Computed values

formula; space group; system; expt.; theory; remark; result
indium(III) arsenide; -; ε_biax = -0.8% in the (001) plane; unstrained InAs (F-43m): volume 27.79 Å³/atom (diffraction); DFT (PBE); -; volume 29 Å³ per atom
Co3Au3O8; R32; -; -; PET-OMat-S (machine-learned potential); without LO-TO splitting; highest zone-center phonon frequency 620 cm⁻¹
2H-copper(I) gallium oxide; P6_3/mmc; -; CuGaO2 (R-3m): volume 11.32 Å³/atom (diffraction); AM05; -; volume 11 Å³ per atom
ilmenite-type manganese metagermanate; R-3; under an applied pressure of 10 GPa; -; DFT (PBEsol); -; net magnetic moment 0.0 μB per atom
CaMgMn2Bi4; Pmm2; at 2 GPa; -; DFT (PBEsol); doubtful; density of states within about 0.2 eV of the Fermi level 0.503 states/eV per atom
tetragonal Co5Mn2Ni; P4/mmm; -; -; DFT (PBEsol); doubtful; net magnetic moment 0.6 μB per atom
monoclinic C5Nb6; C2/m; ε_biax = +2.4% in the (001) plane; -; AM05; -; density of states within about 0.4 eV of the Fermi level 0.355 states/eV per atom
monoclinic Al3Ga2In3P8; Cm; ε_biax = +0.75% in the (001) plane; -; r2SCAN meta-GGA; -; volume 22 Å³ per atom
orthorhombic FeMn2Ni9; Cmmm; -; -; vdW-DF-cx; -; net magnetic moment 1.2 μB per atom
tetragonal Al2NiTi; I4/mmm; +4.5% strain applied along the [001] axis; -; MACE-MPA-0 (machine-learned potential); -; "energy relative to the unstrained cell 7.458 meV/atom; uniaxial stress, positive in tension 3.602 GPa"
orthorhombic strontium zirconium oxide; Imma; ε_biax = -2.4% in the (001) plane; -; HSE06@PBE; -; calculated smallest direct gap 5.492 eV
2H-WS2; P63/mmc; -1.5% biaxial strain in the (0001) plane; -; GFN1-xTB (tight binding); -; mean electron effective mass 0.73 electron masses